DFT results

In the lab, SrB6 (Pm-3m) shows a band gap of 1.15 eV (cubic hexaboride, single crystal, ARPES). Calculations on SrB6 [Pm-3m] with rev-vdW-DF2 yield a computed band-gap energy of 0.0 eV.
Measurements on Cs4PbBr6 (R-3c) find an optical gap of 3.6 eV (powder, 295 K, diffuse reflectance). With HSE06+D3, we obtain for zero-dimensional perovskite tetracesium lead hexabromide a computed band-gap energy of 4.7 eV.
With B3LYP, we obtain for K2Mn(SO4)2·2H2O [P-1] (on the r2SCAN+U structure) a computed band-gap energy of 6.0 eV.
With an optimally tuned hybrid with spin-orbit coupling, we obtain for sodium telluride [Fm-3m] (on the r2SCAN+rVV10 structure) a computed band-gap energy of 4.0 eV.
Experimentally, GeS3Sn (P21/c) has a band gap of 2.23 eV. With r²SCAN0, we obtain for GeS3Sn [P2_1/c] a computed band-gap energy of 3.4 eV.
Experimentally, GdFeO3 (Pnma) has a band gap of 2.21 eV (powder, UV-vis absorption). Calculations on gadolinium orthoferrite [Pnma] with r²SCANh yield a computed band-gap energy of 3.1 eV.
Calculations on scandium fluoride [Pm-3m] with AM05 yield a computed band-gap energy of 6.2 eV.
Calculations on Zn2MoO4(SeO3) [P21] with B3LYP (remark: it relaxed far from the starting structure) yield a computed band-gap energy of 5.7 eV.
Experiment gives La3LuSe6 (Pnnm) a band gap of 1.26 eV (powder, diffuse reflectance). With G₀W₀@r²SCAN, we obtain for La3LuSe6 [Pnnm] (on the r2SCAN+rVV10 structure) a computed band-gap energy of 1.4 eV.
In experiments on GaF3 (R-3c), the band gap is 9.6 eV (rhombohedral). With r²SCAN0, we obtain for GaF3 [R-3c] a computed band-gap energy of 9.4 eV.
As measured, BeAl2O4 (Pnma) has a band gap of 9.0 eV (chrysoberyl, single crystal). Calculations on chrysoberyl (beryllium aluminate) (on the r2SCAN structure) with PBE0 yield a computed band-gap energy of 9.1 eV.
In experiments on YAl3(BO3)4 (R32), the optical gap is 7.29 eV (vacuum-ultraviolet transmission cutoff). With vdW-DF-cx, we obtain for YAB (YAl3(BO3)4) [R32] a computed band-gap energy of 5.5 eV.